Formula & Space group & System & Method & Remark & Result & lab value \\
\hline
Ni₄ZnO₅ & - & (001) slab, ~7 Å thick ({110} of the parent cubic lattice), outermost Ni replaced by Co & PBEsol+DMFT & - & largest long-lived d-shell local moment in the paramagnetic state 2.887 μ_B; highest instantaneous on-site magnetic moment of the d electrons 2.908 μ_B & - \\
Cs₂CdAsH (010) & P2₁/m & 6.7 Å thick film & LDA & - & calculated minimum vertical band gap 0.650 eV & - \\
ZrNb5Mo10 & I41/amd & far pair & r2SCAN & - & d_min(Zr–Zr) 5.564 Å & - \\
YB6 & Pm-3m & Mg substituting for Y, 1 in 8 & PBEsol & - & density of states within about 0.4 eV of the Fermi energy 0.119 states/eV per atom & - \\
MgYRh₄Sb₂ (112̄0) & R3̄m & 8.9 Å thick film & HSE06 & - & calculated band gap 0.00 eV & - \\
C-type Y₂O₃ & - & Pd substitutional on Y (site 1 of 2), 1-in-16 replacement & PBEsol & - & calculated largest spacing between adjacent energy levels near the Fermi level 1.388 eV; calculated E_gap (HOMO-LUMO) 0.641 eV & undoped Y2O3 (cubic, Ia-3): band gap = 5.6 eV \\
Ca2Ni2Ga3 & C2/m & (100) surface, 13.4 Å film & PBEsol & - & surface energy σ 1.10 J/m2 & - \\
Ca₈Zn₃CdSi₄ & Pm3̄m & - & PET-OMat-S (machine-learned potential) & - & volume per atom 24.3 Å³ per atom & - \\
InGa₃N₄ & Pmm2 & neutral Ga vacancy defect (site 1 of 2), periodic cell with 32 atoms & LDA & - & calculated largest spacing between adjacent energy levels near the Fermi level 0.727 eV; calculated E_gap (HOMO-LUMO) 0.000 eV & InGa3N4 (alloy, P63mc): band gap = 2.55 eV (film, 105 nm, 295 K, optical transmission) \\
KAuCl4 & P21/c & (001) surface, 6.0 Å film & r2SCAN & - & mean nearest-neighbour distance 2.432 Å; film thickness t from the outermost nuclear positions 3.980 Å; minimum nearest-neighbour distance 2.298 Å & - \\
In₆TeS₃Se₂ & Cm & - & r²SCAN+D3(BJ) & - & directional harmonic mean hole mass ⟨1/mh*⟩⁻¹ 0.282 mₑ & - \\
CuAgN₂C₂O₂ & P1̄ & - & r²SCAN+D3(BJ) & - & median optical transition energy 5.207 eV & - \\
Cs₃KS₂ & P4̄m2 & - & HSE06 & - & calculated largest spacing between adjacent energy levels near the Fermi level 2.798 eV; calculated E_gap (HOMO-LUMO) 2.798 eV & - \\
TiMoCo₆ & P4/mmm & - & r2SCAN & - & density of states within about 0.4 eV of the Fermi energy 0.828 states/eV per atom & - \\
Ni₂Pd₂Au₃In₂ & Cm & - & r2SCAN & - & density of states within about 0.4 eV of the Fermi energy 0.536 states/eV per atom; modulus of rigidity (Hill average) 32.70 GPa; modulus of elasticity (Hill average) 91.63 GPa; ΔE_mix vs. C2/m Pd₄Au₃In₂ and C2/m Ni₄Au₃In₂ 25.56 meV per atom; VRH Poisson's ratio 0.401; speed of sound (longitudinal, polycrystalline) 3.849 km s⁻¹ & - \\
Ag₄Cu & P4/mmm & - & HSE06 & - & density of states within about 0.4 eV of the Fermi energy 0.241 states/eV per atom & - \\
GaAl₂C & P6₃/mmc & - & MACE-MPA-0 (machine-learned potential) & - & modulus of rigidity (Hill average) 36.98 GPa; modulus of elasticity (Hill average) 96.92 GPa; C11 175.6 GPa; C12 58.22 GPa; C13 26.27 GPa; C33 194.7 GPa & - \\
SnHfNb₂S₈ & P2/m & neutral Sn-on-Nb antisite (site 1 of 2), periodic cell with 24 atoms & r²SCAN+D3(BJ)-ATM & - & density of states within about 0.4 eV of the Fermi energy 0.372 states/eV per atom & - \\
MnAl₂ & Fddd & Si substitutional on Al, x_Si = 25% & HSE06 & doubtful: the cells may differ in a second way, such as a distortion that only some of them made, so their differences needn't come from the stated change & density of states within about 0.4 eV of the Fermi energy 0.428 states/eV per atom; spin polarization near the Fermi level -28.38 %; net magnetic moment of the simulation cell (spin only) 6.981 μ_B; maximum local spin moment 3.917 μ_B & - \\
CdHgZnS₃ & P2₁ & - & SevenNet-0 (machine-learned potential) & - & lowest q = 0 optical phonon frequency ν_opt (minus sign if imaginary) 38.18 cm^-1 & - \\
NiAuIn₂ & - & (112̄0) slab, ca. 8 Å thick & PBEsol & - & lattice parameter along the a axis 5.170 Å; lattice parameter b 7.194 Å; mean nearest-neighbour distance 2.570 Å; separation of the outermost nuclei along the surface normal 6.118 Å & - \\
Ag₂Cu₃Al (001) & P2/m & 13.1 Å thick film & r2SCAN & - & density of states within about 0.2 eV of the Fermi energy 0.276 states/eV per atom & - \\
ZrFe10Si2 & C2/m & neutral Si vacancy, 26-atom cell, from the pure elements & PBEsol & doubtful: it relaxed to a cell whose proportions differ from the given one's by over 8% & energy of formation 3.58 eV & - \\
Mg₃Y₃Rh₂Zn & P31m & Hf substitutional on Y, 1-in-9 replacement & GAM & doubtful: it includes the strain energy of another functional's geometry & energy of substitution 0.71 eV & - \\